Computed values

| Compound | Symmetry | Case | experiment | Method | Result |
|---|---|---|---|---|---|
| CsHgSb | Cmcm | - | - | r2SCAN+rVV10 | density 5.78 g/cm3; formation energy with respect to competing phases 82 meV atom⁻¹; cohesive energy 1.83 eV per atom |
| orthorhombic Ti4C3 | Cmmm | spin-orbit: if heavy | - | r2SCAN with the coupling to phonons | linear specific heat coefficient γel (r2SCAN, incl. any SOC correction) 8.67 mJ/(mol K²) |
| CsCo2As2 | P-3m1 | - | - | r²SCAN | magnetization M 0.0 Bohr magnetons per atom |
| B6TeO12 | Pnnm | temperature: 300 | - | r²SCAN | c-axis lattice thermal conductivity at 300 K from the Boltzmann transport equation with r2SCAN 33.20 W m-1 K-1 |
| Mg6NbO8 | Cmmm | - | - | r²SCAN | density 4.00 g/cm3; formation energy with respect to competing phases 109 meV atom⁻¹; cohesive energy 5.47 eV per atom |
| orthorhombic La13Bi11O24Se12 | Amm2 | - | - | Meep, on r2SCAN with the gap of HSE06 | efficiency η of a metalens zone (λ = 633 nm) 72 % |
| Ba2ZnNpO6 | Fm-3m | - | - | r2SCAN+U | bulk modulus 124 GPa |
| monoclinic Zn2InOF5 | P2_1 | - | - | HSE06 | calculated Eg^dir 3.42 eV |
| RbAgSe2 | P4/mbm | - | - | HSE06 | calculated Eg^dir 1.63 eV |
| monoclinic Gd2Si2O7 (gadolinium disilicate) | P2_1/c | - | - | HSE06 | calculated Eg^dir 6.43 eV; calculated fundamental gap including spin–orbit effects 6.27 eV |
| tetragonal TiPd5Hg2 | P4/mmm | - | - | PBEsol | shear modulus μ 62 GPa; Young's modulus E 166 GPa |
| orthorhombic Zn4Ga2As3I5 | Pmm2 | - | - | r²SCAN | formation energy from the elements -0.5 eV per atom |
| cubic neodymium aluminum oxide | - | - | NdAlO3 (perovskite, R-3c): formation enthalpy -1794.1 kJ/mol, or -3.7189 eV/atom (298 K) | r²SCAN | formation energy from the elements -3.6 eV per atom |
| orthorhombic Mo3N4 | Pnnm | - | - | r²SCAN | shear modulus μ 182 GPa; Young's modulus E 446 GPa |
| orthorhombic Zn2InPSe2 | Imm2 | - | - | r2SCAN+rVV10 | bulk modulus 67 GPa |
| A15 W3Si | Pm-3n | - | - | r²SCAN | shear modulus μ 153 GPa; Young's modulus E 392 GPa |
| tetragonal ordered In0.5Al0.5N | P-4m2 | - | - | r²SCAN | bulk modulus 173 GPa |
| quadruple perovskite PbHg3Ti4O12 | Im-3 | - | - | r2SCAN with the gap of HSE06, with independent particles | k_film(633 nm) 0.00; thin-film refractive index (n) at λ = 633 nm 2.77 |
| SiSe2 | I-4 | - | SiSe2 (Ibam): volume 28.25 Å³/atom (diffraction) | HSE06 | V/N 46 A^3/atom |
| tetragonal In2BrCl2 | P4/mmm | - | - | r2SCAN+rVV10 | bulk modulus 32 GPa |
| hexagonal Os2TiAl | P6_3/mmc | - | - | r²SCAN | bulk modulus 212 GPa |
| AgGaSi2P4 | I-4 | carriers: holes, per-atom: 0.1 | - | r²SCAN | Tc (anisotropic, r2SCAN, 0.1 holes/atom) 8.1 K; electron-phonon coupling strength calculated with r2SCAN at a hole concentration of 0.1 per atom 0.85; logarithmic average phonon frequency ω_log at 0.1 holes per atom in r2SCAN 14.0 meV |
| A-site-ordered perovskite SrCu3Sn4O12 | - | - | - | r2SCAN+U | magnetization M 0.1 Bohr magnetons per atom |
| tetragonal MgGeP2 (magnesium germanium diphosphide) | I-42d | temperature: 300 | - | r²SCAN | largest principal value of the r2SCAN BTE lattice thermal conductivity tensor at 300 K 25.87 W m-1 K-1; κL (avg., isotopically pure, 300 K, r2SCAN-BTE) 25.00 W m-1 K-1; four-phonon (4ph) share of scattering among the phonons responsible for heat transport at 300 K from the Peierls–Boltzmann equation in r2SCAN 6.4 %; phonon MFP at 50% of cumulative κL at 300 K from the Boltzmann transport equation with r2SCAN 198.0 nm; lattice thermal conductivity along the a axis at 300 K from the Boltzmann transport equation with r2SCAN 22.57 W m-1 K-1; r2SCAN lattice thermal conductivity κL in the b direction at 300 K from the phonon Boltzmann equation 22.57 W m-1 K-1 |
| cubic PdZnAs | F-43m | - | - | r²SCAN | electron-phonon resistivity at 300 K 44 μΩ cm |
| tetragonal ordered Mg0.5Cd0.5S | P-4m2 | temperature: 300 | - | Boltzmann equation in PET-MAD, on a structure that the potential relaxed and DFT didn't | average lattice thermal conductivity at 300 K from the Boltzmann transport equation with a machine-learned potential 7.98 W m-1 K-1; lattice thermal conductivity along the most conductive direction at 300 K from the Boltzmann transport equation with a machine-learned potential 9.69 W m-1 K-1; κL along the lowest-κ direction at 300 K (MLIP, BTE) 4.57 W m-1 K-1; anisotropy factor κ_lat(max)/κ_lat(min) at T = 300 K from the BTE with MLIP force constants 2.12; average isotopically pure lattice thermal conductivity at 300 K (BTE, machine-learning potential) 8.33 W m-1 K-1; MLIP-BTE average phonon linewidth normalized by frequency at 300 K 0.94 % |
| hexagonal Cs2RbBi | P6_3/mmc | - | - | r2SCAN+rVV10 | density 4.31 g/cm3; formation energy with respect to competing phases 15 meV atom⁻¹; cohesive energy 1.75 eV per atom |
| cubic PtCu6Au | Fm-3m | - | - | r²SCAN | formation energy from the elements -0.1 eV per atom |
| V2H | C222 | (111) surface | - | PBEsol | E_surf 2.3 J/m² |
| trigonal AgSnSbSe3 | P3m1 | - | - | r2SCAN+rVV10 | density 6.56 g/cm3; formation energy with respect to competing phases 37 meV atom⁻¹; cohesive energy 3.21 eV per atom |
| hexagonal WTeSe | P6_3mc | - | - | r2SCAN+rVV10 | V/N 23 A^3/atom |
| KVS2 | R-3m | - | - | HSE06 | calculated Eg 1.5 eV |